zinc-blende GaBi by DFT-PBE → mean density of states in a window of roughly ±0.4 eV centred on EF 0.132 states/eV per atom
In3Al3Se4Te2, sheet by DFT-r2SCAN → mean NN distance 2.534 Å, separation of the outermost nuclei along the surface normal 5.535 Å, unit cell dimension a 3.992 Å, cell length b 20.69 Å, average bond length from Al to its 4 closest atoms 2.536 Å
Bi1 Sb1(010) (No. 11), 13.4 Å slab by LAK (remark: doubtful: it includes the strain energy of another functional's geometry) → surface energy γ 0.3 J/m²
Co1 Se1 (No. 129), sheet, 4-layer-thick film by PBE+D3(BJ) → cleavage energy 0.7 J/m²
Al1 Ga3 P4 (No. 38), S substituting for P (S_{P}) (next to 4 Ga), site fraction 1/16 by PET-OMAD-S (machine-learned potential) → substitutional energy -0.4 eV
Lu2 Nb1 O8 Ta1 (No. 3) by MACE-MPA-0 (machine-learned potential) → V/N 13 Å^3/atom
TiVO4 (Pmc21) by DFT-PBE → enthalpy of formation -2.7 eV per atom
wurtzite AlP (P63mc), (10-10) surface, 10.0 Å film by LAK → theoretical VBM–CBM gap 2.4 eV; vs measured: bulk AlP (zincblende, F-43m): band gap = 2.43 eV (300 K, indirect)
Mo1 Si6 W2(001) (No. 21), 19.9 Å slab by DFT-PBE → theoretical VBM–CBM gap 0.0 eV
Ni3S2 (R32) by DFT-PBE → mean density of states in a window of roughly ±0.2 eV centred on EF 0.423 states/eV per atom
Au4 In6 Rb1 (No. 187), neutral Au antisite on the In site (Au_{In}) (4-fold site), 33-atom simulation cell by SCAN (remark: doubtful) → mean density of states in a window of roughly ±0.4 eV centred on EF 0.312 states/eV per atom
C (Fd-3m), (111) surface, 12.3 Å film, hydrogen-capped by DFT-PBEsol → theoretical minimum direct energy gap 2.747 eV; vs measured: bulk C (diamond, Fd-3m): smallest direct gap = 7.3 eV
Cd4 Cs1 P3(11-20) (No. 166), 6.5 Å slab by PET-OMAD-S (machine-learned potential) → surface energy γ 0.5 J/m²
Ge1 O4 Sn1(100) (No. 65), 6.5 Å slab by PET-OMat-S+D3(BJ) (machine-learned potential) → surface energy γ 1.1 J/m²
vacancy-ordered double perovskite Cs2TeI6(111), 20.1 Å slab by PW91 → theoretical VBM–CBM gap 1.3 eV; vs measured: bulk Cs2TeI6 (Fm-3m): optical gap = 1.52 eV (optical)
Co1 Ir1 Si4 (No. 166), Fe substituting for Ir (Fe_{Ir}), site fraction 1/4 by DFT-PBEsol → mean density of states in a window of roughly ±0.4 eV centred on EF 0.380 states/eV per atom
N-phase NaNbO3(11-20), 11.0 Å slab by DFT-PBEsol → mean NN distance 1.972 Å, height difference between the highest and lowest nuclei in the film 10.25 Å, shortest interatomic contact 1.785 Å
Al1 Sb1(110), 11.0 Å slab by DFT-PBE → theoretical minimum direct energy gap 1.236 eV; vs measured: bulk Al1 Sb1 (zincblende, F-43m): smallest direct gap = 2.3 eV (295 K, critical point E0, electroreflectance)
YNbO4 (P21/c) by DFT-PBEsol → average bond length from Nb to its 6 closest atoms 1.995 Å
C1 N2 Ti3 (No. 65) by DFT-PBEsol → mean density of states in a window of roughly ±0.4 eV centred on EF 0.340 states/eV per atom
CoNi3Ag4Cu8 (P3m1) by DFT-PBEsol → enthalpy of formation 0.2 eV per atom
chromite (FeCr2O4) by DFT-r2SCAN → maximum atom-resolved spin moment 3.568 Bohr magnetons
K6 O5 S1 (No. 157) by DFT-PBE (remark: doubtful) → orientationally averaged effective hole mass (harmonic average) 2.967 m₀
Hf1 S5 Se1 Sn2 (No. 8), sheet, 1 layer thick by PET-OMat-S+D3(BJ) (machine-learned potential) → cleavage energy 0.3 J/m²